Calculated properties

formula; space group; case; functional; remark; volume in LDA [Å³ per atom]; formation energy in LDA [eV per atom]; experiment
NaVO2(OH)2; Fdd2, No. 43; compare: mixture; DFT (LDA); -; 10.16; -2.030; -
Zr3Sn2C2; P-3m1, No. 164; compare: mixture; DFT (LDA); -; 17.08; -0.775; -
CsBaInTe3; Cmcm; compare: mixture; DFT (LDA); -; 40.57; -1.040; -
Pt5Si2; I4/mcm, No. 140; compare: mixture; DFT (LDA); -; 14.30; -0.615; -
NbIrGe; Pnma, No. 62; compare: structure; DFT (LDA); -; 15.08; -0.576; volume = 15.52 Å³/atom (diffraction)
LaCO; C2/m, No. 12; compare: mixture; DFT (LDA); -; 16.31; -2.010; formation enthalpy = -1339 kJ/mol for La2O2C2, or -2.313 eV/atom (CO equilibrium pressure over La2O3 + C)
NiPtGe; Pnma, No. 62; compare: structure; DFT (LDA); -; 13.02; -0.399; -
SrPr3Ni4; P21/m, No. 11; compare: mixture; DFT (LDA); 4f levels left out; 21.31; -0.189; -
ScCu2GeSi; P4/nmm; compare: mixture; DFT (LDA); -; 14.31; -0.507; -
beta-Li3N; P63/mmc, No. 194; compare: structure; DFT (LDA); -; 7.95; -0.577; Li3N (P6/mmm): volume = 11.36 Å³/atom (diffraction), formation enthalpy = -164.6 kJ/mol, or -0.4265 eV/atom (298 K)
Nd3CuAl5; P2/m, No. 10; compare: mixture; DFT (LDA); 4f levels left out; 21.25; -0.427; -
BaNiSn3; I4mm, No. 107; compare: mixture; DFT (LDA); -; 24.03; -0.558; -